| Crystal | Symmetry | System | Method | Remark | Result | experiment |
|---|---|---|---|---|---|---|
| SnGeSi6 | Pmm2, #25 | at a pressure of 1 GPa | PET-OMAD-S (machine-learned potential) | - | volume per atom 21.6 Å^3/atom | - |
| KNbS3 | R-3, #148 | - | DFT (LDA) | doubtful: it includes the strain energy of another functional's geometry | formation energy from the elements -1.16 eV/atom | - |
| PtN2O2 | R-3m, #166 | (0001) biaxial strain, ε∥ = +4.5%, ε⊥ = 0 | MACE-MPA-0+D3(BJ) (machine-learned potential) | - | energy relative to the unstrained structure 38.95 meV atom⁻¹; mean in-plane stress σ∥ (positive = tensile) 8.054 GPa | - |
| alpha-Si3N4 | P31c | - | r2SCAN+SOC | - | calculated band gap 5.34 eV | optical gap 5.6 eV (powder, diffuse reflectance edge) |
| Ba2Ir2AgRhB4 | C222, #21 | - | DFT-r2SCAN | - | softest optical mode frequency at q = 0 (negative if unstable) 72.39 1/cm | - |
| ScSbO4 | Cmmm | - | TASK | - | directional harmonic mean hole mass ⟨1/mh*⟩⁻¹ 1.829 m0 | - |
| kesterite Ag2ZnSiS4 | - | - | DFT-r2SCAN | - | effective mass of electrons 0.22 m0 | - |
| PtNi3Ge2 | P4mm, #99 | - | TM | - | density of states within about 0.4 eV of the Fermi energy 0.281 states/eV per atom | - |
| Zn2STe | R3m, #160 | +3.6% [0001]/[1-100] shear strain | DFT-r2SCAN | - | energy relative to the unstrained structure 2.451 meV atom⁻¹; shear stress component 0.919 GPa | - |
| ScIn2YN4 | R3m, #160 | - | rev-vdW-DF2 | - | volume per atom 12.9 Å^3/atom | - |
| CuGeF6 | P-1, #2 | - | LDA+U | - | calculated band gap 2.68 eV | - |
| BaFeSeO6 | P312, #149 | in the BaFeTeO6 lattice | DFT-PBEsol | doubtful | max. atomic spin moment ms 1.683 μB | - |
| Na2Hf3ZrN6 | Cm, #8 | - | DFT-PBEsol | doubtful | directional harmonic mean hole mass ⟨1/mh*⟩⁻¹ 0.453 m0 | - |
| Y2O2ClBr | P4mm | - | DFT-PBEsol | - | formation energy from the elements -3.14 eV/atom | - |
| Ir5Pt3 | P4/mmm, #123 | at a pressure of 7.5 GPa | DFT-r2SCAN | without LO-TO splitting | highest Γ-point phonon frequency 207 1/cm | - |
| InAlGa2Sb3As | Pm, #6 | - | DFT-PBEsol | - | elastic Debye temperature θD 239.1 K | - |
| LaRh2Pd4 | I4/mmm, #139 | - | DFT-PBEsol | - | volume per atom 16.6 Å^3/atom | - |
| Sn2GeSi5 | Pmm2, #25 | - | mBEEF | - | formation energy from the elements 0.11 eV/atom | - |
| SrAg2PbCl6 | R-3, #148 | +1.5% uniaxial strain parallel to [1-100] | vdW-DF-cx | - | calculated minimum direct energy gap 3.328 eV | - |
| TaCu | P-6m2, #187 | - | DFT-HSE06 | - | bulk modulus B 159 GPa | - |
| V4Ir | C2/m | - | DFT (LDA) | - | calculated band gap 0.00 eV | - |
| CaAg2Ga3 | P6/mmm, #191 | in the CaCu2Ga3 lattice | BEEF-vdW | - | calculated band gap 0.00 eV | - |
| In5Ga3Sb8 | I-4m2, #119 | - | PET-OMat-S (machine-learned potential) | - | polycrystalline longitudinal sound velocity 3.468 km/s; transverse acoustic velocity vT in polycrystalline form 1.917 km/s; elastic Debye temperature θD 196.2 K | - |
| arsenopyrite-type IrN2 | - | +2.4% uniaxial strain parallel to [010] | SevenNet-l3i5 (machine-learned potential) | - | energy relative to the unstrained structure 8.159 meV atom⁻¹; longitudinal stress in uniaxial tension (+) or compression (−) 11.43 GPa | - |
| AgAsSe | P-3m1, #164 | in the CuAsSe lattice | DFT-HSE06 | - | calculated band gap 0.00 eV | - |
| AlSnSeS | Ima2, #46 | - | DFT-r2SCAN | - | formation energy from the elements -0.75 eV/atom | - |
| LaAuGa | Imm2, #44 | - | DFT-PBEsol | - | bulk modulus B 83 GPa | - |
| Fe2Si | P-3m1, #164 | - | WC | - | net spin moment 0.67 μ_B/atom | - |
| LaIrSn3 | I4mm | - | DFT-PBEsol | - | intrinsic resistivity at 300 K 32.8 μΩ·cm | - |
| CsH2N | Cm, #8 | - | DFT-r2SCAN | - | volume per atom 18.7 Å^3/atom | - |
| GaAlBP3 | P3m1, #156 | +0.75% isotropic strain within the (0001) plane | DFT-r2SCAN | - | unit-cell parameter a 3.674 Å; cell length c 9.069 Å; ρ_calc 3.140 g/cm3; mean nearest-neighbor separation 2.176 Å; minimum distance from P to its nearest neighbors 1.973 Å; distance from P to its farthest first-shell neighbor 2.346 Å | - |
| Ba3SrSi2S8 | C2 | - | PET-OMat-S (machine-learned potential) | - | softest optical mode frequency at q = 0 (negative if unstable) 43.20 1/cm | - |